DFT results

PbCl₂ [P-3m1]
functional: r²SCAN+rVV10
heat of formation: -1.37 eV atom⁻¹
measured: PbCl2 (C23, Pnma): formation enthalpy = -359.1 kJ/mol (298 K)

BaHI [P4/nmm]
functional: time-dependent LDA
TDDFT principal electron energy-loss peak position: 22.4 eV

SrHfN2 [P4/nmm]
functional: HSE06 hybrid DFT
heat of formation: -1.44 eV atom⁻¹

NbOIBr [C2]
functional: r²SCAN+rVV10
Fröhlich coupling constant for electrons: 1.45
Fröhlich polaron binding energy for electrons: 65.6 meV
Fröhlich coupling constant for holes: 3.08
Fröhlich polaron binding energy for holes: 167.6 meV
average LO phonon energy: 47 meV
ε_static (polaron model input): 14.3

Pb2TeSe [R-3m]
functional: derived from perturbation theory for the dielectric response (r²SCAN)
highest principal index of refraction: 4.53
average Pb BEC: 5.29 e

SnGeSe2 [Cm]
functional: rev-vdW-DF2
net spin moment: 0.00 μ_B/atom

alpha-YSF
functional: r2SCAN meta-GGA
volumetric mass density: 4.77 g/cm3
energy above the lowest-energy combination of other phases: -16 meV/atom
E_coh per atom: 5.99 eV atom⁻¹
measured: density = 4.79 g/cm³ (tetragonal PbFCl type, X-ray density)

GaScO₃ [R3c], temperature: 300
functional: DFT (PBEsol)
four-phonon scattering fraction for heat-carrying phonons at 300 K (BTE, PBEsol): 5 %
MFP above which phonons contribute half of κL at 300 K from the Boltzmann transport equation with PBEsol: 43.7 nm

CoP₃ skutterudite
functional: r²SCAN, at 300 K with vibrations
mean atomic volume at T = 300 K (r²SCAN, lattice vibrations included): 14.33 Å3/atom
measured: volume = 14.33 Å³/atom (diffraction)

ErCCl [C2/m]
functional: r2SCAN meta-GGA
heat of formation: -1.51 eV atom⁻¹

ZnCs₂SiTe₄ [C2]
functional: r²SCAN with spin-orbit coupling
spin splitting at the top of the valence band with the r2SCAN meta-GGA: 47 meV
αR (VBM, r2SCAN): 0.32 eV Å
proportion of spin along one axis at the top of the valence band (r2SCAN meta-GGA): 58 %
overall uniaxial spin fraction at the valence band maximum in r²SCAN: 54 %
r2SCAN spin splitting at the conduction band minimum: 27 meV

MgSrSbH [P3m1]
functional: r2SCAN meta-GGA
V/N: 23.6 Å3/atom

Th₂BaSe₆ [Immm]
functional: r²SCAN+rVV10
net spin moment: 0.00 μ_B/atom

LiNaF₂ [P3m1]
functional: r²SCAN, of the electrons alone, at long wavelengths
birefringence: 0.003
n: 1.346

AcSb₂O₄I [C2/m]
functional: r²SCAN+rVV10
heat of formation: -2.02 eV atom⁻¹

AuK₃CsSb [Cmcm]
functional: r2SCAN meta-GGA
V/N: 38.4 Å3/atom